Q: What does optB88-vdW give for HILa₂Se₂ in Pmm2 (+1% biaxial strain in the (100) plane)?
A: The calculated min. direct gap is 0.553 eV.

Measurements on O2Si (P42/mnm) find an optical gap of 8.75 eV (single crystal, 290 K, optical absorption threshold).
Task: estimate the PBE0 result for O₂Si in I4₁/amd.
Answer: calculated min. direct gap 9.671 eV